DFT results

HSE06@PBE gives a sheet of ZrSnN<sub>2</sub>Cl<sub>2</sub> a calculated direct band gap of 2.868 eV.
r2SCAN+D4 predicts that BaMgC<sub>2</sub>O<sub>6</sub> [R-3c, #167] (at 16 GPa) has a calculated direct band gap of 4.771 eV.
DFT (PBE) predicts that cubic perovskite PbZrO<sub>3</sub> (started as Pmmm) has a calculated direct band gap of 2.438 eV.
HSEsol predicts that a sheet of BiSbSe<sub>3</sub> has a calculated direct band gap of 1.259 eV.
HSE06+D3(BJ) predicts that CLYC (Cs<sub>2</sub>LiYCl<sub>6</sub>) (at 3 GPa) has a calculated direct band gap of 6.294 eV. As measured, Cs2LiYCl6 (Fm-3m) at ambient pressure has a band gap of 7.5 eV (estimate from optical spectroscopy).
PBE+D3(BJ) gives wurtzite GaP (+4.5% biaxial strain in the (11-20) plane, other dimensions held) a calculated direct band gap of 0.769 eV. Experiment gives GaP (P63mc) a band gap of 2.19 eV (nanostructure, film, 10 K, photoluminescence excitation).
vdW-DF-cx gives ordered Mg<sub>0.5</sub>Zn<sub>0.5</sub>O [P4/mmm, #123] (+1.5% biaxial strain in the (001) plane) a calculated direct band gap of 2.590 eV. In experiments on Mg0.5Zn0.5O (alloy, P63mc), the band gap is 4.5 eV (film).
PBE0@PBE predicts that beta-Ga<sub>2</sub>O<sub>3</sub> has a calculated direct band gap of 4.749 eV. In experiments on it, the smallest direct gap is 4.9 eV (β, ARPES).
DFT (PBE) gives CsRbSiBrI<sub>5</sub> [Imm2, #44] (+2.4% biaxial strain in the (001) plane, other dimensions held) a calculated direct band gap of 0.499 eV.
HSE06 hybrid DFT predicts that Ge<sub>4</sub>SSe<sub>2</sub>Te [Pm, #6] (+1.5% biaxial strain in the (001) plane) has a calculated direct band gap of 1.260 eV.
rev-vdW-DF2 predicts that GeF<sub>2</sub> [Pnma, #62] has a calculated direct band gap of 4.427 eV.
PBE+D3(BJ) gives WMoS<sub>3</sub>Se [P3m1, #156] (-0.8% biaxial strain in the (0001) plane) a calculated direct band gap of 0.946 eV.